Calculated properties

[DFT-LDA] C (R-3m, No. 166), freestanding sheet, 2L (remark: doubtful): work function Φ = 4.50 eV; vs experiment: C (P63/mmc): work function = 4.8 eV (film, 7 layers, Kelvin probe force microscopy in ultra-high vacuum)
[r²SCAN] C4 Si3 W1 (P3m1, No. 156): mean density of states in a window of roughly ±0.4 eV centred on EF = 0.178 states/eV per atom
[DFT-LDA] Au2 P2 Pb1 (Cmcm, No. 63): mean density of states in a window of roughly ±0.4 eV centred on EF = 0.311 states/eV per atom
[GGA-PBEsol] Ge1 O8 Si1 Sn2 (P-1, No. 2): average distance from Sn to its 6 nearest neighbors = 2.052 Å
[WC] Ge1 N2 O1 Si1 (P2_1, No. 4), (001) surface plane, 9.6 Å thick: E_vac − E_CBM = 3.67 eV
[PET-OMat-S (machine-learned potential)] Al1 As6 B5 (Pm, No. 6), neutral missing arsenic atom (site 4 of 6), 24-atom cell, μi = μi(pure element): formation energy E_f = 2.25 eV
[GGA-PBEsol] beta-SbO2 (C2/c), (001) surface, 6.5 Å film (remark: doubtful: the cells may differ in a second way, such as a distortion that only some of them made, so their differences needn't come from the stated change): mean NN distance = 2.015 Å, minimum atomic pair distance r_min = 1.972 Å
[GGA-PBE] hexagonal-diamond Ge (P6_3/mmc, No. 194), (0001) surface plane, 16.8-Å-thick slab passivated with hydrogen: work function Φ = 4.26 eV
[GGA-PBE] MgZnO2 (Pmn21), neutral Mg vacancy, 32-atom cell: total magnetization of the cell = 2 μB, maximum local spin moment = 0.212 μB
[GGA-PBEsol] Ag3 Li1 O2 (Ibam, No. 72), cadmium atom occupying a lithium lattice site, 1 out of 4: lattice parameter a = 5.989 Å, lattice parameter b = 10.01 Å, c-axis length = 5.735 Å, average distance from the dopant site to its 4 nearest neighbors = 2.252 Å, relative change in volume per atom = 5.032 %
[GGA-PBE] C1 Hf2 S1 (R-3m, No. 166): lattice parameter a = 3.407 Å, c-axis length = 18.02 Å
[GGA-PBEsol] Sc4In3N7 (C2/m): lattice parameter a = 5.581 Å, lattice parameter b = 3.222 Å, c-axis length = 18.43 Å
[r²SCAN] Al4 Rh1 Ru3 (Im-3m, No. 229), neutral aluminum-on-rhodium antisite defect, supercell size: 32 atoms: mean outward relaxation of the nearest neighbours around the defect = 0.099 Å, largest displacement of a host atom = 0.099 Å
[GGA-PBEsol] Cu1 Li1 Pd2 (Fm-3m, No. 225), (110) surface plane, 6.4 Å thick: work function Φ = 4.47 eV
[GGA-PBE] Mn2SiGe (P21), (100) surface, 9.3 Å film: mean NN distance = 2.372 Å, distance between the top and bottom atomic planes of the slab = 8.033 Å, minimum atomic pair distance r_min = 2.321 Å
[GGA-PBE] Mo1 W2 (C2/m, No. 12), (100) surface plane, 4.8 Å thick: mean NN distance = 2.686 Å, distance between the top and bottom atomic planes of the slab = 2.962 Å, minimum atomic pair distance r_min = 2.685 Å
[GGA-PBEsol] Ge2 O8 Si1 Sn1 (P1, No. 1): ΔEf = -1.86 eV atom⁻¹
[DFT-LDA] Mn2 Sb1 (P4/nmm, No. 129), (100) surface plane, 3.9 Å thick (remark: not the ground state): work function Φ = 4.29 eV
[WC] Cs6AuCuO2 (P-6m2), neutral Cs vacancy (site 2 of 2), 30-atom cell: total magnetization of the cell = 1 μB, maximum local spin moment = 0.243 μB
[r²SCAN] HfGa2-type TiAl2, (001) surface plane, 12.1 Å thick (remark: doubtful: it includes the strain energy of another functional's geometry): surface energy = 1.73 J m⁻²
[GGA-PBE] Al1 Au2, thin (110)-oriented layer, thickness ≈ 9 Å, Zn substituted for the outermost Al (remark: doubtful): mean density of states in a window of roughly ±0.2 eV centred on EF = 0.301 states/eV per atom
[DFT-LDA] α-GeSe, freestanding sheet, 2L: E_vac − E_CBM = 3.85 eV; vs experiment: GeSe (Pnma): electron affinity = 4.27 eV (ionisation energy less the band gap)
[r²SCAN] La1 Mg7 (P4/mmm, No. 123), neutral missing magnesium atom (site 2 of 4), in-plane strain: +2% biaxial, plane: (001), cell size: 64 atoms, μ_La at the La-rich limit (remark: doubtful: it includes the strain energy of another functional's geometry): formation energy E_f = 1.81 eV
[DFT-LDA] Cr1 Te4 Ti1 (C2/m, No. 12), freestanding sheet, 1 ML: mean density of states in a window of roughly ±0.2 eV centred on EF = 0.406 states/eV per atom, maximum local spin moment = 3.038 μB
[PET-OMAD-S (machine-learned potential)] Ba1 Pt1 Si3 (I4mm, No. 107), neutral missing barium atom, 25-atom cell, μi = μi(pure element): formation energy E_f = 3.37 eV
[PW91] Cd1 Mg1 (P3m1, No. 156), neutral missing cadmium atom (site 1 of 3), 24-site supercell, μ_Mg at the Mg-rich limit (remark: doubtful: it includes the strain energy of another functional's geometry): formation energy E_f = 0.63 eV
[PBE+SOC] S4 V1 W1 (Pmmn, No. 59), freestanding sheet, 1 ML: DOS(EF) = 0.500 states/eV per atom
[DFT-LDA] zinc-blende SiGe (F-43m, No. 216), (110) surface plane, 21.8-Å-thick slab passivated with hydrogen: E_vac − E_CBM = 3.47 eV
[GGA-PBE] Mg4 N8 Si1 Sn3 (R3m, No. 160): V/N = 13.6 Å^3/atom
[PET-OMAD-S+D3(BJ) (machine-learned potential)] Al1 Ga3 P4 (P-43m, No. 215): V/N = 19.7 Å^3/atom
[SevenNet-0+D3(BJ) (machine-learned potential)] Br2 In1 Nb1 P2 (Pm, No. 6): ΔEf = -0.50 eV atom⁻¹
[PBE0@PBE] Mg1 Te2 Zn1 (R3m, No. 160): calculated VBM–CBM gap = 2.88 eV